Calculated properties

| Formula | Space group | System | experimental value | Method | Remark | Result |
|---|---|---|---|---|---|---|
| Ca2CuO2Br2 | - | selenium replacing bromine in a sheet, 1 in 8 | - | r2SCAN+SOC | doubtful: it includes the strain energy of another functional's geometry | energy of substitution 2.13 eV |
| Ti3Co2NiSi3 | Amm2 | - | - | MACE-MPA-0 (machine-learned potential) | - | Voigt–Reuss–Hill shear modulus 82.32 GPa; E_VRH 214.9 GPa; VRH Poisson's ratio 0.305; isotropic aggregate VP 7.167 km/s; S-wave velocity of the polycrystalline material 3.793 km/s; elastic Debye temperature θD 536.2 K |
| HfN(10-10) surface | P63/mmc | 5.4 Å film | - | PET-MAD-S 1.6 (machine-learned potential) | - | surface energy 2.38 J/m2 |
| InGaPSb | R3m | zinc replacing indium, 1 in 7 | - | PBE | - | cell parameter a 4.225 Å; cell parameter along the c axis 21.46 Å; ⟨d⟩ from the doped site to its 4 NNs 2.541 Å; change in average atomic volume -2.651 % |
| NiCu5 | C2/m | (010) surface, 7.2 Å film | - | PBEsol | - | workfunction 4.69 eV |
| GeSb2Se4 | R3m | - | - | LDA | - | volume 25.0 Å³ per atom |
| IrRhAl2(1 1 0) surface | P4/mmm | 6.3 Å film | - | optB88-vdW | - | calculated band-gap energy 0.00 eV |
| CrSiTe3 | R-3 | - | saturation moment per atom 0.6 μB (layered van der Waals honeycomb, single crystal, 2 K, isothermal magnetization) | HSE06 | - | net spin moment 0.60 μB/atom |
| CdHgZn2S4 | P3m1 | (11-20) surface, 8.0 Å film | - | HSE06@PBE | - | calculated minimum direct band gap 2.559 eV |
| ScPb2TaO6 | Pmm2 | Bi substituting for Pb, 1 in 8 | - | PBEsol | - | energy of substitution 1.40 eV |
| Ag4BC3 | P-6m2 | - | - | r2SCAN | doubtful: the cell and its end members may not have kept one structure | energy relative to the composition-weighted average of AgB and AgC in their P63/mmc forms -55.09 meV/atom |
| ordered AlP0.2As0.8(11-20) surface | R3m | 4.0 Å film | - | HSE06 | - | calculated band-gap energy 2.71 eV |
| ordered Sn0.5Ge0.5(11-20) surface | P3m1 | 6.5 Å film, hydrogen-capped | - | PBEsol | - | IP 4.63 eV |
| Ge(1 1 0) surface | - | 4.0 Å film, hydrogen-capped | - | PBEsol | - | surface energy γ relative to the bulk crystal and gas-phase H2 0.349 J/m2 |
| InBiSb2Te6 | - | sheet | - | PET-OMAD-S (machine-learned potential) | - | average in-plane Young's modulus Y2D 45.20 N/m; mixing energy relative to isostructural BiSbTe3 and InSbTe3 sheets 0.803 meV/atom |
| BaSrPI | R3m | - | - | MACE-MPA-0 (machine-learned potential) | - | volume 37.6 Å³ per atom |
| ordered InP0.5As0.5 | R3m | - | - | PBEsol | - | volume 26.7 Å³ per atom |
| beta-Ga2O3(1 0 0) surface | C2/m | 17.7 Å film | - | PBE | doubtful: it includes the strain energy of another functional's geometry | surface energy 0.38 J/m2 |
| ordered Zr0.5Ti0.5C | R-3m | hafnium replacing zirconium, 1 in 7 | - | PBE | - | cell parameter a 3.208 Å; cell parameter along the c axis 15.62 Å; ⟨d⟩ from the doped site to its 6 NNs 2.299 Å; change in average atomic volume -0.315 % |
| NiAg3(1 1 1) surface | Pm-3m | 9.0 Å film | - | PBEsol | doubtful | density of states N(E) averaged over approximately EF ± 0.2 eV 0.534 states/eV per atom |
| 3R-CaSi2 | R-3m | neutral calcium vacancy, 48-atom cell | - | r2SCAN | doubtful: the average over energy may be far from the value at the Fermi level itself, and can even change the other way | density of states N(E) averaged over approximately EF ± 0.4 eV 0.120 states/eV per atom |
| LiScO2 | I41/amd | - | a = 4.182, c = 9.318 Å (powder) | PBEsol | - | cell parameter a 4.176 Å; cell parameter along the c axis 9.214 Å |
| monoclinic BiVO4 | C2/c | Si substituting for Bi, 1 in 4 | - | r2SCAN | - | cell parameter a 7.083 Å; cell parameter along the b axis 11.38 Å; cell parameter along the c axis 4.876 Å; ⟨d⟩ from the doped site to its 8 NNs 2.129 Å; change in average atomic volume -7.817 % |
| Rh3Ni2 | C2/m | - | - | MACE-MPA-0 (machine-learned potential) | - | lowest optical phonon frequency at Γ (imaginary shown as negative) 118.6 cm⁻¹ |